Experiment gives BaMgC2O6 (R-3m) a formation enthalpy of -2351 kJ/mol (powder, 298.15 K, temperature dependence of the solubility product). When BaMgC₂O₆ (R3̄m) (started as R-3m) is calculated with MACE-MPA-0 (machine-learned potential), the formation energy is -2.33 eV per atom.
When SnGe₄SiN₈ (C2/m) (+2.4% biaxial strain in the (010) plane) is calculated with PET-OMAD-S (machine-learned potential), the energy relative to the unstrained cell is 18.75 meV/atom and the mean in-plane stress, positive in tension is 11.47 GPa.
We ran WC on CoNi₄Si₁₀ (R3̄m) (-0.75% uniaxial strain along [0001]) and found that its density of states within about 0.4 eV of the Fermi level is 0.223 states/eV per atom.
We ran r2SCAN meta-GGA on Th₃In₅ (Cmcm) and found that its formation energy is -0.49 eV per atom.
We ran PET-MAD-S 1.6 (machine-learned potential) on In4PAs3 (Amm2) and found that its volume is 27.7 Å³ per atom.
We ran PET-OMAD-S (machine-learned potential) on ZrN (P63/mmc) and found that its lowest optical phonon at the zone centre (negative if imaginary) is 174.0 cm⁻¹.
We ran DFT (PBE) on wurtzite GaAs (P63mc) and found that its lowest optical phonon at the zone centre (negative if imaginary) is 54.96 cm⁻¹.
In the lab, unstrained ZnO (P63mc) shows an electron mass of 0.28 m_e (density-of-states). We ran LDA (VWN) on ZnO (zinc oxide) (F4̄3m) (-1.5% biaxial strain in the (111) plane) and found that its mean electron effective mass is 0.13 electron masses.
We ran MACE-MPA-0 (machine-learned potential) on CrFePtNi (Pmm2) (-0.75% biaxial strain in the (100) plane) and found that its volume is 12.7 Å³ per atom.
We ran PBE+D3(BJ) on a sheet of InGaSe2 (remark: doubtful) and found that its ionization potential is 5.86 eV.
We ran DFT (PBEsol) on ScInAlN₃ (Cm) (Cm order with 29% unlike pairs) (remark: doubtful: it includes the strain energy of another functional's geometry) and found that its energy relative to the Cc order is -2.343 meV/atom.
We ran DFT (PBEsol) on MgCdZn₂O₄ (P3m1) (+1.5% biaxial strain in the (0001) plane) and found that its lattice constant a is 3.366 Å, its lattice constant c is 10.65 Å, its density is 5.269 g/cm³, its mean distance to the nearest neighbour is 1.997 Å, its shortest distance from Cd to its first shell of neighbours is 2.144 Å and its longest distance from Cd to its first shell of neighbours is 2.228 Å.
When α-LiAlO2 (R-3m) (-1.5% uniaxial strain along [0001], other dimensions held) is calculated with DFT (PBE), the mean distance to the nearest neighbour is 1.970 Å, the shortest distance from Al to its first shell of neighbours is 1.925 Å and the longest distance from Al to its first shell of neighbours is 1.925 Å.
When Zn₃O₂S (Imm2) (at 12 GPa) is calculated with HSE06@PBE, the computed smallest direct gap is 1.969 eV.
We ran r2SCAN meta-GGA on Mg2HfSiO6 (R3) (remark: doubtful: it includes the strain energy of another functional's geometry) and found that its formation energy is -3.21 eV per atom.
In the lab, Ge (P63/mmc) shows a highest zone-centre phonon of 299 cm⁻¹ (4-layer polytype, powder, Raman). We ran Tersoff (force field) on hexagonal-diamond germanium (remark: without LO-TO splitting) and found that its highest zone-center phonon frequency is 330 cm⁻¹.
When Mn₃Co₃Pt₂ (P4mm) (+2% biaxial strain in the (001) plane, other dimensions held) is calculated with r2SCAN meta-GGA (remark: not the ground state; doubtful), the energy relative to the unstrained cell is 11.07 meV/atom.
We ran HSEsol on PbBeS₂ (P3m1) and found that its computed smallest direct gap is 2.093 eV.
We ran optB88-vdW on Rb₂ScAgBr₆ (Fm3̄m) (+4.5% biaxial strain in the (111) plane, other dimensions held) (remark: doubtful) and found that its hole mass (harmonic mean over directions) is 1.574 m_e.
When Y5Ga2N7 (R3m) is calculated with DFT-LDA (remark: doubtful: it includes the strain energy of another functional's geometry), the formation energy is -1.39 eV per atom.
We ran MACE-MPA-0 (machine-learned potential) on Li6CaCl8 (Fm-3m) and found that its longitudinal speed of sound in a polycrystal is 5.088 km/s, its transverse speed of sound in a polycrystal is 2.921 km/s and its elastic Debye temperature is 359.2 K.
We ran DFT (PBEsol) on Cd5S3Se2 (R3m) (+2% biaxial strain in the (0001) plane) and found that its computed smallest direct gap is 0.641 eV.
When Sr₂TiMnO₆ (P4/mmm) (+2% uniaxial strain along [100]) is calculated with DFT (PBEsol) (remark: not the ground state), the largest spin moment on one atom is 2.720 μB, the energy relative to the unstrained cell is 3.833 meV/atom and the uniaxial stress, positive in tension is 5.137 GPa.
We ran r²SCAN+D3(BJ) on Ag2CuAl (I-4m2) (remark: doubtful: it includes the strain energy of another functional's geometry) and found that its formation energy is -0.02 eV per atom.